{"formula": "monoclinic gallium chloride (GaCl3)", "sg": "#12", "experiment": "volume 29.31 Å³/atom (diffraction)", "xc": "RPBE", "remark": "it relaxed far from the starting structure", "volume [Å³ per atom]": 46.3}
{"formula": "orthorhombic LuFeO3", "sg": "Pnma", "experiment": "saturation moment per atom 0.0108 μB (orthoferrite, in a saturating field, weak ferromagnetic moment of canted antiferromagnet)", "xc": "optB86b-vdW", "remark": "in its own antiferromagnetic order", "magnetic moment [Bohr magnetons per atom]": 0.00}
{"formula": "antifluorite K2Se", "sg": "Fm-3m", "xc": "revTPSS", "calculated direct band gap [eV]": 2.52}
{"formula": "M-type hexaferrite BaM", "case": "using the r2SCAN+U-optimized structure", "xc": "B3LYP", "calculated VBM–CBM gap [eV]": 2.67}
{"formula": "rock-salt strontium monoselenide", "sg": "#225", "xc": "vdW-DF2", "stiffness matrix element C33 [GPa]": 89.5, "stiffness matrix element C44 [GPa]": 21.2, "stiffness matrix element C66 [GPa]": 21.2}
{"formula": "C15 Co2Zr", "sg": "#227", "experiment": "volume 13.89 Å³/atom (diffraction)", "xc": "PET-OMat (a learned potential that was trained on PBE), at its own relaxed structure and not DFT's", "volume [Å³ per atom]": 13.7}
{"formula": "cubic yttrium sesquioxide", "case": "using the r²SCAN-relaxed structure", "experiment": "band gap 5.6 eV (cubic)", "xc": "HSE06 with spin-orbit coupling", "calculated direct band gap [eV]": 5.67}
{"formula": "C40 vanadium disilicide", "sg": "#181", "experiment": "volume 12.82 Å³/atom (diffraction)", "xc": "optB88-vdW", "volume [Å³ per atom]": 12.9}
{"formula": "hexagonal Ga3Ce3Ge2O10S3", "sg": "#190", "xc": "PBE", "formation energy [eV per atom]": -2.08}
{"formula": "monoclinic tetrachlorotitanium (TiCl4)", "sg": "#14", "experiment": "volume 29.62 Å³/atom (150 K, diffraction)", "xc": "r²SCAN", "volume [Å³ per atom]": 31.8}
{"formula": "D88 pentatitanium trisilicide", "experiment": "volume 15.57 Å³/atom (diffraction)", "xc": "PBEsol", "volume [Å³ per atom]": 15.0}
{"formula": "Y-124 (Y-124)", "experiment": "a = 3.871, b = 27.231, c = 3.84 Å (295 K, diffraction, on the paper's own axes)", "xc": "BLYP", "lattice constant a [Å]": 3.927, "b-axis lattice constant [Å]": 28.203, "c-axis length [Å]": 3.925}
{"formula": "antifluorite dirubidium sulfide", "sg": "#225", "experiment": "cohesive energy 2.75 eV per atom (heats of formation)", "xc": "r2SCAN+rVV10", "cohesion energy [eV per atom]": 2.81}
{"formula": "orthorhombic lithium nickel phosphate (LiNiPO4)", "sg": "#62", "experiment": "ordered moment 2.2 μB (olivine, for Ni)", "xc": "PBE+D3", "remark": "D3 may have made this false", "Ni spin moment [μ_B]": 1.55}
{"formula": "hexagonal intermetallic LaCu2", "sg": "#191", "experiment": "a = 4.346, c = 3.807 Å (diffraction)", "xc": "r²SCAN", "lattice constant a [Å]": 4.298, "c-axis length [Å]": 3.868}
{"formula": "Th3P4-type La3Te4", "experiment": "volume 31.79 Å³/atom (diffraction)", "xc": "optB88-vdW", "volume [Å³ per atom]": 32.5}
{"formula": "ferberite (FeWO4)", "sg": "P2/c", "experiment": "volume 11.66 Å³/atom (diffraction)", "xc": "revPBE+D3", "remark": "D3 may have made this false", "volume [Å³ per atom]": 11.2}
{"formula": "monoclinic copper germanium sulphide", "sg": "#9", "xc": "rev-vdW-DF2", "stiffness matrix element C33 [GPa]": 130, "stiffness matrix element C44 [GPa]": 26.8, "stiffness matrix element C66 [GPa]": 37.7}
{"formula": "inverse spinel magnesium thioindate", "sg": "#74", "xc": "r2SCAN+D3", "isotropic shear modulus [GPa]": 29.2, "tensile modulus (isotropic) [GPa]": 77.7, "polycrystalline Poisson's ratio ν": 0.332}
{"formula": "3C-carborundum", "sg": "#216", "experiment": "longitudinal speed of sound 11.2 km/s (cubic), Debye temperature 1200 K (3C, quoted as acoustic-phonon Debye temperature, approximate); SiC (phase not stated): transverse speed of sound 7.52 km/s (ceramic, 293 K, sintered)", "xc": "rev-vdW-DF2", "longitudinal sound velocity [km/s]": 12.1, "shear-wave speed [km/s]": 7.68, "θ_D [K]": 1139}
{"formula": "B11 AgTi", "sg": "#129", "experiment": "formation enthalpy -3.199 kJ/mol (powder, direct synthesis calorimetry)", "xc": "LDA", "formation energy [eV per atom]": -0.08}
{"formula": "tetragonal BaC2", "sg": "I4/mmm", "xc": "revTPSS", "volume [Å³ per atom]": 23.0}
{"formula": "monoclinic diphosphorus pentaselenide (P2Se5)", "sg": "#14", "xc": "HSE06", "formation energy [eV per atom]": -0.05}
{"formula": "monoclinic MoAg2I4O14", "sg": "#15", "xc": "r2SCAN0", "formation energy [eV per atom]": -0.54}